Formula, Symmetry, System, Method, Remark, Result, measured
In2AlSb3, Imm2, -, PET-OMat-S (machine-learned potential), -, volume 34.2 Å³ per atom, -
Tl2Mn4O9, C2/m, -, PBE+U, -, energy of formation -1.59 eV per atom, -
Pb2SnTiO6, "P4mm, No. 99", -, GGA-PBEsol, -, volume 13.2 Å³ per atom, -
ordered W0.75Mo0.25Se2, "Pmm2, No. 25", [010] axis strained uniaxially by +3.6%, PBE+D3(BJ), -, longest distance from W to its first shell of neighbours 2.537 Å; mean transverse strain -0.139 %, -
Zr3NbO8, "Pmmm, No. 47", -, SevenNet-l3i5 (machine-learned potential), -, shear modulus (Hill average) 82.29 GPa; Young's modulus (Hill average) 223.1 GPa; Poisson's ratio (Hill average) 0.356; longitudinal speed of sound in a polycrystal 7.768 km/s; transverse speed of sound in a polycrystal 3.677 km/s; elastic Debye temperature 549.8 K, -
wurtzite aluminium antimonide, -, under +3% shear between [1-100] and [0001], GGA-PBEsol, doubtful, mean electronic relative permittivity 11.77, unstrained AlSb (F-43m): electronic permittivity 10.24 (300 K)
Pt3NiAl4, R3, -, GGA-PBEsol, -, density of states within about 0.2 eV of the Fermi level 0.190 states/eV per atom, -
ilmenite nickel titanium trioxide, "R-3, No. 148", "+2.4% equibiaxial strain in (0001), other strain components zero", rigid-ion Morse (force field), -, "energy relative to the unstrained cell 16.54 meV/atom; mean in-plane stress, positive in tension 10.07 GPa", -
HfPtS4, "P2/m, No. 10", -, optB88-vdW, -, hole mass (harmonic mean over directions) 0.583 m_e, -
In3Al3P2As4, "Cm, No. 8", +0.8% (010) biaxial strain, PBEsol+D3, -, mean electron mass 0.07 electron masses, -
InGaAl2O6, "R3, No. 146", -, MACE-MPA-0 (machine-learned potential), -, lowest optical phonon at the zone centre (negative if imaginary) 149.5 cm⁻¹, -
Ti2CN, "C2/m, No. 12", R-3m site ordering, GGA-PBEsol, -, volume 9.6 Å³ per atom, -
full-Heusler Co2MnGa, -, -, r²SCAN, -, net moment 1.09 μB per atom, "saturation moment per atom 1.012 μB (L21 full Heusler (Cu2MnAl type), magnetometry)"
Cu2BiSb, "P-6m2, No. 187", -, r²SCAN, -, computed band gap 0.00 eV, -
CaMgCoF6, "P-31c, No. 163", -, r²SCAN, -, net moment 0.33 μB per atom, -
In4Al2As5Sb, "Cm, No. 8", -1% (100) biaxial strain, PET-OMAD-S (machine-learned potential), -, "energy relative to the unstrained cell 1.833 meV/atom; mean in-plane stress, positive in tension -1.077 GPa", -